## hexagonal ThNa2F6 in P-62m
r2SCAN results
hole conductivity effective mass (directional harmonic mean): 2.538 m_0
G<sub>H</sub>: 25.24 GPa
modulus of elasticity (Hill average): 66.38 GPa
elastic constant C<sub>11</sub>: 78.97 GPa
elastic constant C<sub>12</sub>: 46.99 GPa

## orthorhombic PbO (lead(II) oxide) in Pmn2<sub>1</sub>
LDA results
remark: doubtful; without LO-TO splitting
highest optical phonon frequency at Γ: 415 cm^-1

## monoclinic In<sub>6</sub>Se<sub>5</sub>S in Cm
PBE+D3(BJ) results
hole conductivity effective mass (directional harmonic mean): 0.127 m_0

## orthorhombic NbTi<sub>2</sub>VSi<sub>4</sub> in Pmmm
PBEsol results
atomic volume: 14 Å³ per atom

## cubic Cs<sub>2</sub>AgBiF<sub>6</sub> in Fm-3m
PBEsol results
hole conductivity effective mass (directional harmonic mean): 0.779 m_0

## rhombohedral NaSbF<sub>4</sub> (sodium tetrafluoroantimonate) in R-3m
LDA results
atomic volume: 13 Å³ per atom
measured: NaSbF4 (P21/c): volume = 15.83 Å³/atom (diffraction)

## Mg3Zn2O5 in R-3m
SevenNet-l3i5 (machine-learned potential) results
remark: without LO-TO splitting
highest optical phonon frequency at Γ: 603 cm^-1

## rhombohedral Mo<sub>2</sub>S<sub>3</sub>Se in R3m, -3% biaxial strain in the (0001) plane
GFN1-xTB (tight binding) results
remark: doubtful: it relaxed to a cell whose proportions differ from the given one's by over 8%
elastic strain energy: 19.46 meV/atom
avg. in-plane stress (+ = tension): -5.998 GPa